DFT results

compound, space group, system, theory, remark, result, lab value
BaPbHf2O6, P4/mmm, -, HSEsol, -, calculated smallest direct gap 4.692 eV, -
CaCu5-type LaCo5, -, -, MS2, -, density of states within about 0.2 eV of the Fermi level 1.190 states/eV per atom; spin polarisation near the Fermi level -74.69 %; largest spin moment on one atom 1.644 μB, "ordered moment 1.76 μB (for Co, 293 K, time-of-flight neutron powder diffraction)"
Th2Pd, No. 140, -, GGA-PBEsol, -, volume 25.5 Å³ per atom, volume 26.55 Å³/atom (diffraction)
Ba2SrZr3O9, No. 164, -, GGA-PBE, doubtful, hole mass (harmonic mean over directions) 1.250 m_e, -
cubic perovskite barium metatitanate, -, -, rSCAN, -, electron effective mass 0.63 electron masses, BaTiO3 (P4mm): electron mass 6.5 m_e
TaSi, No. 194, external pressure of 3 GPa, GGA-PBE, -, density of states within about 0.2 eV of the Fermi level 0.820 states/eV per atom, -
Al8C4S3O, No. 160, (0001) in-plane biaxial strain of +1%, GGA-PBEsol, -, electron effective mass 0.31 electron masses, -
Sn4Se5S3, Cm, +2% biaxial strain in the (010) plane, GGA-PBEsol, -, electron effective mass 0.30 electron masses, -
Mg2CdO3, C2/m, -1.5% biaxial strain in the (100) plane, GGA-PBEsol, -, electron effective mass 0.27 electron masses, -
GeSiO4, P21, at 8 GPa, CHGNet 0.3.0 (machine-learned potential), -, volume 12.7 Å³ per atom, -
MoSe2 (molybdenum(IV) selenide), -, ultrathin sheet, HSE06@PBE, -, calculated band gap 1.91 eV, -
ordered WS1.5Se0.5, No. 156, "+3% strain along [11-20], no Poisson relaxation", GFN1-xTB (tight binding), -, "hole mass (harmonic mean over directions) 0.678 m_e; energy relative to the unstrained cell 8.997 meV/atom; uniaxial stress, positive in tension 5.279 GPa", -
MgO, Fm-3m, "+4.5% biaxial strain in the (111) plane, other dimensions held", HSE06@PBE, -, calculated band gap 5.42 eV, unstrained MgO (Fm-3m): band gap 7.7 eV (approximate)
C15 HfZn2, Fd-3m, -, DFT-LDA, -, density of states at the Fermi level 1.460 states/eV per atom, -
Ga2Al2SiO8, No. 8, (001) in-plane biaxial strain of -0.75%, r²SCAN, -, "hole mass (harmonic mean over directions) 3.791 m_e; energy relative to the unstrained cell 1.568 meV/atom; mean in-plane stress, positive in tension -2.971 GPa", -
Ge3Si, R3m, -1.5% biaxial strain in the (0001) plane, DFT-LDA, -, lowest optical phonon at the zone centre (negative if imaginary) 70.69 cm⁻¹, -